DFT results

Formula & Symmetry & Case & observed & Method & Result \\
\hline
WMoS4 & - & sheet, +4% biaxial strain in its plane & - & Stillinger-Weber (force field) & lowest optical phonon at the zone centre (negative if imaginary) 137.1 cm⁻¹ \\
BaPd2PSb & P4mm & - & - & GGA-PBEsol & lowest optical phonon at the zone centre (negative if imaginary) 78.83 cm⁻¹ \\
In$_{2}$GaN$_{2}$Sb & P3m1 & - & - & PET-MAD-S 1.6 (machine-learned potential) & lowest optical phonon at the zone centre (negative if imaginary) 30.61 cm⁻¹ \\
tetragonal CeRu₂Si₂ (cerium ruthenium silicide) & I4/mmm & - & - & GGA-PBE & lowest optical phonon at the zone centre (negative if imaginary) 121.5 cm⁻¹ \\
Li$_{2}$AuAs & Fm$\bar{3}$m & - & - & DFT-LDA & lowest optical phonon at the zone centre (negative if imaginary) 93.60 cm⁻¹ \\
anti-Ruddlesden-Popper Ca$_{4}$Sb$_{2}$O & I4/mmm & - & - & PBE+D4 & lowest optical phonon at the zone centre (negative if imaginary) 79.88 cm⁻¹ \\
tetragonal GeGaInSe₄ & I-4m2 & - & - & MACE-MPA-0 (machine-learned potential) & lowest optical phonon at the zone centre (negative if imaginary) -126.9 cm⁻¹ \\
YAlO$_{3}$ & R32 & -3% strain along [0001], no Poisson relaxation & unstrained YAlO3 (Pnma): refractive index = 1.95, size of the birefringence = 0.017 (single crystal, at 589 nm); unstrained YAlO3 (orthorhombic distorted perovskite (Pbnm), Pnma): electronic permittivity = 3.677 (single crystal, along a, 300 K, spectroscopic ellipsometry) & GGA-PBEsol & lowest optical phonon at the zone centre (negative if imaginary) 116.7 cm⁻¹; mean electronic relative permittivity 3.990; long-wavelength refractive index (mean over directions) 1.998; birefringence (extraordinary less ordinary index) -0.094 \\